DFT results

TlPuO3(SeO3) (P1) / r2SCAN+U / mean atomic volume 18.6 Å^3/atom
Rb2KPuCl6 (P21/c) / r2SCAN+U / mean atomic volume 34.0 Å^3/atom
PtV2Te6 (C2/m) / r2SCAN+rVV10 / mean atomic volume 25.6 Å^3/atom
MoNi8 (I4/mmm) / DFT (r2SCAN) / mean atomic volume 10.9 Å^3/atom
V3SiC2 (P63/mmc) / DFT (r2SCAN) / mean atomic volume 10.4 Å^3/atom
La2Cu2Au3 (Cmcm) / DFT (r2SCAN) / mean atomic volume 21.8 Å^3/atom
SrLa3Ir8 (R3m) / DFT (r2SCAN) / mean atomic volume 19.0 Å^3/atom
Ca2YAg (P4mm) / DFT (r2SCAN) / mean atomic volume 32.5 Å^3/atom
C8H9F2N3O4 (P21) / r2SCAN+rVV10 / mean atomic volume 8.7 Å^3/atom
C24H34N2O10 (P-1) / r2SCAN+rVV10 / mean atomic volume 8.6 Å^3/atom
CeMo2Si2C (P4/mmm) / DFT (r2SCAN) / mean atomic volume 15.9 Å^3/atom
InIBr2 (C2/m) / r2SCAN+rVV10 / mean atomic volume 33.9 Å^3/atom
LaOsSi (P4/nmm) / DFT (r2SCAN) / mean atomic volume 21.8 Å^3/atom
TaMn2Pt (P4/mmm) / DFT (r2SCAN) / mean atomic volume 14.7 Å^3/atom
Sc4Pd2Pt3 (C2/m) / DFT (r2SCAN) / mean atomic volume 17.3 Å^3/atom
Ba2CuFe2F14 (P-1) / r2SCAN+U / mean atomic volume 14.3 Å^3/atom
Ti4MoFe3 (P4/mmm) / DFT (r2SCAN) / mean atomic volume 13.5 Å^3/atom
Ni3PtGa2 (Cmmm) / DFT (r2SCAN) / mean atomic volume 12.3 Å^3/atom
HfCoZn (P-62m) / DFT (r2SCAN) / mean atomic volume 15.0 Å^3/atom
Rb3U2PuS6 (C2/m) / r2SCAN+rVV10 / mean atomic volume 28.4 Å^3/atom
K2CaCeTe4 (P2/m) / r2SCAN+rVV10 / mean atomic volume 36.2 Å^3/atom
LaRu2Sn2 (I4/mmm) / DFT (r2SCAN) / mean atomic volume 22.3 Å^3/atom
Ni3IrSe8 (P-3m1) / r2SCAN+rVV10 / mean atomic volume 18.6 Å^3/atom
CaAu2ZnGa2 (P-3m1) / DFT (r2SCAN) / mean atomic volume 19.4 Å^3/atom
Fr2NaMoBr6 (Fm-3m) / r2SCAN+U+rVV10 / mean atomic volume 33.2 Å^3/atom
Nb5VPt2 (P-4m2) / DFT (r2SCAN) / mean atomic volume 16.8 Å^3/atom
Cs4Au2BiP (Amm2) / r2SCAN+rVV10 / mean atomic volume 38.2 Å^3/atom
C6H13Cl3CoN2 (P21) / r2SCAN+rVV10 / mean atomic volume 9.9 Å^3/atom; vs expt.: volume = 10.27 Å³/atom (293 K, diffraction)
Sc4NiPt2Zn (R-3m) / DFT (r2SCAN) / mean atomic volume 17.3 Å^3/atom
gammaII-Li2FeSiO4 / r2SCAN+U / mean atomic volume 10.5 Å^3/atom; vs expt.: Li2FeSiO4 (Pmn21): volume = 10.44 Å³/atom (diffraction)
CaIn2Te4 (I4/m) / r2SCAN+rVV10 / mean atomic volume 36.2 Å^3/atom
CaZn (Pnma) / DFT (r2SCAN) / mean atomic volume 26.3 Å^3/atom